[r2SCAN] HfGe (P63/mmc): theoretical band gap = 0.00 eV [experimental value: HfGe (Pnma): band gap 0 eV (metallic, no gap)]